beta-MnO2 [P4_2/mnm], -1% uniaxial deformation along [001] | PBEsol | density of states within about 0.2 eV of the Fermi level 0.253 states/eV per atom | largest spin moment on one atom 2.399 μB | energy relative to the unstrained cell 1.101 meV/atom | uniaxial stress, positive in tension -3.598 GPa [experiment: unstrained MnO2 (P42/mnm): ordered moment = 2.34 μB (for Mn)]
Na2CoAlO4 [C2/m], -2.4% uniaxial deformation along [001] | PET-MAD-S 1.6 (machine-learned potential) | energy relative to the unstrained cell 4.957 meV/atom | uniaxial stress, positive in tension -7.136 GPa
PtHgPb [Imma] | LDA | density 15.66 g/cm³ | mean distance to the nearest neighbour 2.799 Å | lattice constant a 5.585 Å | lattice constant b 6.458 Å | lattice constant c 7.088 Å | mean distance from the Hg site to its 12 nearest neighbours 3.108 Å
MgZnNF [P-6m2] | PET-MAD-S 1.6+D3(BJ) (machine-learned potential) | lowest optical phonon at the zone centre (negative if imaginary) 151.5 cm⁻¹
Cu4OS [P-43m], +2% strain along the [111] axis, no transverse cell relaxation | HSE06 | calculated band gap 2.46 eV
NiMn [R-3m] | LDA | density of states within about 0.2 eV of the Fermi level 1.576 states/eV per atom | mean Fermi velocity 2.937 10⁵ m/s
HfWO5 [C2], (100) biaxial strain, ε = +3.6% | r²SCAN (remark: doubtful: two programs disagree under PBEsol) | energy relative to the unstrained cell 25.39 meV/atom
Hf2ZrTi3N6 [Cm], (001) biaxial strain, ε = -2% | PBEsol | density of states within about 0.4 eV of the Fermi level 0.355 states/eV per atom | energy relative to the unstrained cell 14.94 meV/atom | mean in-plane stress, positive in tension -11.35 GPa